Simulation summary

| Compound | Symmetry | System | Functional | Remark | Result | observed |
|---|---|---|---|---|---|---|
| In2B5AlN8 | P3m1 | ε_biax = +2% in the (0001) plane, all other strains zero | DFT (PBE) | - | density of states within about 0.4 eV of the Fermi level 0.046 states/eV per atom; energy relative to the unstrained cell 9.368 meV/atom; mean in-plane stress, positive in tension 8.778 GPa | - |
| K2WCl6 | Fm-3m | - | DFT (PBE) | - | density of states within about 0.2 eV of the Fermi level 1.239 states/eV per atom; shear modulus (Hill average) 5.95 GPa; Young's modulus (Hill average) 15.45 GPa; elastic constant C11 18.48 GPa; elastic constant C12 9.92 GPa; elastic constant C44 7.41 GPa | - |
| InGaAlN3 | P3m1 | - | RPBE | - | calculated smallest direct gap 0.625 eV | - |
| MoPF | P-6m2 | - | DFT-LDA | doubtful | density of states within about 0.2 eV of the Fermi level 1.060 states/eV per atom | - |
| ordered GaSbSe1.5Te1.5 | C2/m | - | AM05 | - | density of states within about 0.2 eV of the Fermi level 0.265 states/eV per atom | - |
| Tl4AgInH8 | Cmmm | - | DFT-LDA | - | formation energy 0.3 eV per atom | - |
| spinel CoCr2O4 | Fd-3m | -2.4% isotropic strain within the (001) plane | DFT (PBEsol) | - | volume 10 Å³ per atom | unstrained CoCr2O4 (Fd-3m): volume = 10.34 Å³/atom (diffraction) |
| K2CuSbCl6 | Fm-3m | - | DFT (PBEsol) | - | lowest optical phonon at the zone centre (negative if imaginary) -54.51 cm⁻¹ | - |